DFT results

| crystal | symmetry | system | experiment | theory | remark | result |
|---|---|---|---|---|---|---|
| NaScAg2Cl6 | R3 | at 1.5 GPa | - | HSE06 | - | unit-cell parameter a 6.751 Å; lattice parameter c 17.83 Å; mass per unit volume 3.514 g/cm^3; average nearest-neighbor distance 2.533 Å; shortest Sc–neighbor distance in the first coordination shell 2.482 Å; longest Sc–X distance (X = first-shell neighbor) 2.491 Å |
| ZrTaSTe3 | P3m1 | -3% biaxial strain in the (0001) plane | - | r²SCAN+D3(BJ) | - | unit-cell parameter a 3.621 Å; lattice parameter c 13.50 Å; mass per unit volume 7.440 g/cm^3; average nearest-neighbor distance 2.723 Å; shortest Te–neighbor distance in the first coordination shell 2.801 Å; longest Te–X distance (X = first-shell neighbor) 2.854 Å |
| ErRbS2 | R-3m, no. 166 | - | a = 4.026, c = 22.802 Å (293 K, diffraction) | PBEsol | - | unit-cell parameter a 4.005 Å; lattice parameter c 22.56 Å; mass per unit volume 5.036 g/cm^3; average nearest-neighbor distance 2.861 Å; shortest Rb–neighbor distance in the first coordination shell 3.280 Å; longest Rb–X distance (X = first-shell neighbor) 3.280 Å |
| SnPb2STeSe | Cm, no. 8 | - | - | PBEsol | - | unit-cell parameter a 22.34 Å; b 4.308 Å; lattice parameter c 7.520 Å; mass per unit volume 7.513 g/cm^3; average nearest-neighbor distance 2.946 Å; cell angle beta (conventional cell) 109.5 degrees |
| ZnCd3S3Te | P3m1, no. 156 | uniaxial strain ∥ [11-20]: -2% | - | r2SCAN | - | unit-cell parameter a 4.187 Å; lattice parameter c 13.89 Å; mass per unit volume 5.006 g/cm^3; average nearest-neighbor distance 2.503 Å; shortest Te–neighbor distance in the first coordination shell 2.746 Å; longest Te–X distance (X = first-shell neighbor) 2.812 Å |
| NbTaVN3 | P3m1, no. 156 | - | - | r2SCAN | - | unit-cell parameter a 3.054 Å; lattice parameter c 7.484 Å; mass per unit volume 10.08 g/cm^3; average nearest-neighbor distance 2.138 Å; shortest N–neighbor distance in the first coordination shell 2.095 Å; longest N–X distance (X = first-shell neighbor) 2.229 Å |
| Co3Ni2 | P4/mmm | +1.5% biaxial strain in the (110) plane | - | PBEsol | - | unit-cell parameter a 2.430 Å; lattice parameter c 17.84 Å; mass per unit volume 9.278 g/cm^3; average nearest-neighbor distance 2.430 Å; shortest Co–neighbor distance in the first coordination shell 2.430 Å; longest Co–X distance (X = first-shell neighbor) 2.507 Å |
| PbS | P63mc | +2% biaxial strain in the (0001) plane | unstrained PbS (cubic, Fm-3m): density 7.5973 g/cm³ | r²SCAN+rVV10 | - | unit-cell parameter a 4.058 Å; lattice parameter c 16.66 Å; mass per unit volume 6.686 g/cm^3; average nearest-neighbor distance 2.698 Å; shortest Pb–neighbor distance in the first coordination shell 2.697 Å; longest Pb–X distance (X = first-shell neighbor) 2.698 Å |
| AlTlCs2Cl6 | Fm-3m, no. 225 | - | - | HSE06 | - | unit-cell parameter a 10.85 Å; mass per unit volume 3.696 g/cm^3; average nearest-neighbor distance 2.714 Å; shortest Cl–neighbor distance in the first coordination shell 2.335 Å; longest Cl–X distance (X = first-shell neighbor) 2.335 Å |
| TiSrN2O8 | C2/c, no. 15 | (100) in-plane biaxial strain of -2.4% | - | r2SCAN | - | unit-cell parameter a 16.45 Å; b 4.710 Å; lattice parameter c 7.585 Å; mass per unit volume 3.604 g/cm^3; average nearest-neighbor distance 1.498 Å; shortest Sr–neighbor distance in the first coordination shell 2.512 Å |
| Pd8Mn | I4/mmm, no. 139 | (110) in-plane biaxial strain of -1.5% | - | r2SCAN | - | unit-cell parameter a 8.323 Å; lattice parameter c 3.838 Å; mass per unit volume 11.33 g/cm^3; average nearest-neighbor distance 2.708 Å; shortest Pd–neighbor distance in the first coordination shell 2.698 Å; longest Pd–X distance (X = first-shell neighbor) 2.806 Å |
| InAgSb | I4mm, no. 107 | - | - | r2SCAN | - | unit-cell parameter a 3.212 Å; lattice parameter c 13.84 Å; mass per unit volume 8.011 g/cm^3; average nearest-neighbor distance 3.057 Å |
| GdOH | R-3m, no. 166 | - | - | PBEsol | - | unit-cell parameter a 3.796 Å; lattice parameter c 18.68 Å; mass per unit volume 7.448 g/cm^3; average nearest-neighbor distance 2.285 Å; shortest O–neighbor distance in the first coordination shell 2.261 Å; longest O–X distance (X = first-shell neighbor) 2.335 Å |
| Sr5LaN4 | C2/m | -0.5% biaxial strain in the (100) plane | - | r2SCAN | - | unit-cell parameter a 16.68 Å; b 3.778 Å; lattice parameter c 7.727 Å; mass per unit volume 4.392 g/cm^3; average nearest-neighbor distance 2.559 Å; shortest Sr–neighbor distance in the first coordination shell 2.507 Å |
| AgAuCu4 | C2/m | -0.5% uniaxial strain along [010] | - | r2SCAN | - | unit-cell parameter a 11.53 Å; b 3.659 Å; lattice parameter c 7.689 Å; mass per unit volume 11.45 g/cm^3; average nearest-neighbor distance 2.593 Å; shortest Cu–neighbor distance in the first coordination shell 2.568 Å |
| Zr2Ti4GeAs2 | Amm2 | - | - | r2SCAN | - | unit-cell parameter a 3.694 Å; b 12.30 Å; lattice parameter c 7.029 Å; mass per unit volume 6.201 g/cm^3; average nearest-neighbor distance 2.650 Å; shortest Ti–neighbor distance in the first coordination shell 2.508 Å |
| open-framework elemental silicon (Si24) | - | uniaxial strain ∥ [001]: -0.8% | Si (Cmcm): a = 3.815, b = 10.684, c = 12.628 Å (single crystal, 100 K, single-crystal X-ray diffraction, on the paper's own axes); unstrained Si (Si24, Cmcm): density 2.163 g/cm³ | HSE06 | - | unit-cell parameter a 3.828 Å; b 10.70 Å; lattice parameter c 12.57 Å; mass per unit volume 2.175 g/cm^3; average nearest-neighbor distance 2.334 Å; shortest Si–neighbor distance in the first coordination shell 2.332 Å |
| PtTiGe | P4/nmm, no. 129 | - | - | r2SCAN | - | unit-cell parameter a 4.406 Å; lattice parameter c 5.719 Å; mass per unit volume 9.440 g/cm^3; average nearest-neighbor distance 2.605 Å; shortest Ti–neighbor distance in the first coordination shell 2.557 Å; longest Ti–X distance (X = first-shell neighbor) 3.116 Å |
| Li5MnPt6 | Immm | no spin | - | PBEsol | - | unit-cell parameter a 3.882 Å; b 7.139 Å; lattice parameter c 11.40 Å; mass per unit volume 13.25 g/cm^3; average nearest-neighbor distance 2.554 Å |
| CeCoNiAs2 | P4/nmm | -1.2% uniaxial strain along [110] | - | r2SCAN | - | unit-cell parameter a 4.156 Å; lattice parameter c 9.202 Å; mass per unit volume 8.519 g/cm^3; average nearest-neighbor distance 2.497 Å; shortest Ce–neighbor distance in the first coordination shell 3.091 Å; longest Ce–X distance (X = first-shell neighbor) 3.519 Å |
| Ge2SSe | Pmn21 | -0.8% biaxial strain in the (010) plane | - | r²SCAN+rVV10 | - | unit-cell parameter a 3.676 Å; b 10.77 Å; lattice parameter c 4.449 Å; mass per unit volume 4.832 g/cm^3; average nearest-neighbor distance 2.478 Å; shortest S–neighbor distance in the first coordination shell 2.427 Å |
| Rh3P2 | P-4m2 | - | - | r2SCAN | - | unit-cell parameter a 3.345 Å; lattice parameter c 6.204 Å; mass per unit volume 8.867 g/cm^3; average nearest-neighbor distance 2.316 Å |
| C17H22B10 | P-1, no. 2 | under an applied pressure of 1 GPa | C17H22B10 (P-1): a = 6.971, b = 11.76, c = 12.98 Å (single crystal, 293 K, single-crystal X-ray diffraction, on the paper's own axes) | rVV10 | doubtful | unit-cell parameter a 6.568 Å; lattice parameter c 12.23 Å; (V − V0)/V0 -5.987 % |
| Cd3PtGa3Ge2 | P-62m | at 6 GPa | - | r2SCAN | - | unit-cell parameter a 6.838 Å; lattice parameter c 3.978 Å; mass per unit volume 9.140 g/cm^3; average nearest-neighbor distance 2.658 Å; shortest Ga–neighbor distance in the first coordination shell 2.617 Å; longest Ga–X distance (X = first-shell neighbor) 3.115 Å |